{"compound": "Ba₃ZrTi₂O₉", "space_group": "P4/mmm", "system": "+1.5% shear strain between [110] and [001]", "method": "rigid-ion Morse (force field)", "energy relative to the unstrained cell [meV/atom]": 1.044, "shear stress [GPa]": 1.647}
{"compound": "Cd₅ZnS₆", "space_group": "R3", "system": "-3% biaxial strain in the (0001) plane", "method": "DFT (PBEsol)", "strain normal to the (0001) plane [%]": 2.693}
{"compound": "HfSn₃O₈", "space_group": "Pm", "method": "PW91", "calculated band gap [eV]": 2.13}
{"compound": "gadolinium oxide", "space_group": "Ia3̄", "method": "rigid-ion Morse (force field)", "volume [Å³ per atom]": 15.8, "observed": "volume 15.70 Å³/atom (diffraction)"}
{"compound": "lithium thiogallate", "space_group": "P3m1", "method": "DFT (PBEsol)", "lattice constant a [Å]": 3.768, "lattice constant c [Å]": 6.395, "density [g/cm³]": 2.973, "observed": "LiGaS2 (Pna21): density 2.94 g/cm³ (calculated X-ray density)"}
{"compound": "CdSiH₃F₃", "space_group": "Pmmm", "method": "SevenNet-l3i5 (machine-learned potential)", "lowest optical phonon at the zone centre (negative if imaginary) [cm⁻¹]": -643.6}
{"compound": "tungsten diselenide", "system": "nanosheet", "method": "DFT (PBE)", "calculated band gap [eV]": 1.57}
{"compound": "BaSrTe2O6", "space_group": "Pm", "method": "DFT (LDA)", "energy of formation [eV per atom]": -2.24}
{"compound": "SrCaHf₂O₆", "space_group": "Fm3̄m", "method": "DFT (PBEsol)", "lowest optical phonon at the zone centre (negative if imaginary) [cm⁻¹]": -211.6}
{"compound": "stannite-type CFTSe", "method": "DFT (r2SCAN)", "net moment [μB per atom]": 0.00}
{"compound": "Al4AsSb3", "space_group": "R3m", "method": "DFT (PBE)", "lowest optical phonon at the zone centre (negative if imaginary) [cm⁻¹]": 44.35}
{"compound": "GeSiN₂O", "space_group": "Cm", "system": "-2.25% biaxial strain in the (001) plane, other dimensions held", "method": "DFT (PBE)", "remark": "doubtful", "energy relative to the unstrained cell [meV/atom]": 12.42}